Simulation summary

Within DFT (r2SCAN), monoclinic Dy3Lu2Se7 (space group C2/m) (remark: 4f levels left out) is found to have a computed energy band gap of 0.00 eV. η2-CuAl (space group C2/m) was studied in r2SCANh, where its computed energy band gap equals 0.00 eV. Experiment gives CuAl (C2/m) a band gap of 0 eV (metallic, no gap). orthorhombic CdBe2Se3 (space group Fdd2) was studied in G0W0 with spin-orbit coupling, where its computed energy band gap equals 3.75 eV. Within r2SCAN+rVV10, trigonal Gd2NCl2 (space group P-3m1) is found to have a computed energy band gap of 0.00 eV. Ba2CuO2Br (space group R-3m) was studied in hybrid DFT (HSE06), where its computed energy band gap equals 3.82 eV. monoclinic Be2Si2AsP3 (space group C2) was studied in DD-r2SCANH with spin-orbit coupling, where its computed energy band gap equals 1.71 eV. cubic NeRh34S30 (space group Pm-3m) (nonmagnetic calculation) was studied in DFT (r2SCAN), where its computed energy band gap equals 0.00 eV. tetragonal Ba7Cu16ScO16 (space group I-42m) was studied in r2SCANh, where its computed energy band gap equals 0.00 eV. Within DD-RSH-CAM with spin-orbit coupling, monoclinic ZrSnO4 (space group P2/c) is found to have a computed energy band gap of 6.50 eV. orthorhombic Ti3CrCo2 (space group Cmmm) (nonmagnetic calculation) was studied in DFT (r2SCAN), where its computed energy band gap equals 0.00 eV. Within DFT (r2SCAN), hexagonal ScCuGe (space group P6_3mc) is found to have a computed energy band gap of 0.00 eV. rhombohedral NaSr3NbO6 (space group R-3c) was studied in hybrid DFT (HSE06), where its computed energy band gap equals 4.95 eV. Zn15Si17As16P16 (space group C2) (no spin) was studied in r2SCANh, where its computed energy band gap equals 0.66 eV. Within G0W0 with spin-orbit coupling, beta-silver metavanadate (space group Cm) is found to have a computed energy band gap of 2.73 eV. Within hybrid DFT (HSE06), Sr6ZrO8 (space group Fm-3m) is found to have a computed energy band gap of 5.37 eV. Within DFT (r2SCAN), cubic PaTiTc2 (space group Fm-3m) is found to have a computed energy band gap of 0.00 eV. Within hybrid DFT (HSE06), Bi2Sn2Se5 (space group P-3m1) is found to have a computed energy band gap of 0.59 eV. monoclinic Hg8Zn7VO16 (space group C2/m) was studied in r2SCANh, where its computed energy band gap equals 1.09 eV. Within hybrid DFT (HSE06), rhombohedral CdGa4Sb4Se (space group R3m) is found to have a computed energy band gap of 0.71 eV. Within hybrid DFT (HSE06), monoclinic Pb2CoWO6 (lead cobalt tungstate) (space group C2/m) is found to have a computed energy band gap of 2.82 eV. Within DFT (r2SCAN), orthorhombic Zr2Rh5Si3 (space group Cmc2_1) is found to have a computed energy band gap of 0.00 eV. monoclinic Pb5Bi4 (space group C2/m) was studied in r2SCAN+rVV10, where its computed energy band gap equals 0.00 eV. Within r2SCAN+rVV10, MgMoN2 (space group P63/mmc) is found to have a computed energy band gap of 0.86 eV. Within hybrid DFT (HSE06), monoclinic Ga2Al4O9 (space group C2/m) is found to have a computed energy band gap of 5.55 eV. Within hybrid DFT (HSE06), BiRuO4 (space group P21/c) is found to have a computed energy band gap of 1.35 eV. triclinic Ba8LaRh7F40 (space group P-1) was studied in hybrid DFT (HSE06), where its computed energy band gap equals 2.91 eV. monoclinic Y2Bi2O (space group C2/m) was studied in hybrid DFT (HSE06), where its computed energy band gap equals 0.00 eV. Within hybrid DFT (HSE06), quartz-type gallium arsenate is found to have a computed energy band gap of 5.44 eV. tetragonal Y7ScV8O32 (space group I-4) was studied in r2SCANh, where its computed energy band gap equals 4.02 eV. monoclinic K2Ge2O5 (potassium digermanate) (space group C2/c) was studied in hybrid DFT (HSE06), where its computed energy band gap equals 5.06 eV. Within hybrid DFT (HSE06), monoclinic CaB2O4 (calcium metaborate) (space group P2_1/c) is found to have a computed energy band gap of 8.49 eV. Within hybrid DFT (HSE06), Rb2LiVO4 (space group Cmc21) is found to have a computed energy band gap of 5.62 eV. In the lab, it shows a band gap of 3.8 eV (orthorhombic Cmc21, powder, UV-vis-NIR diffuse reflectance).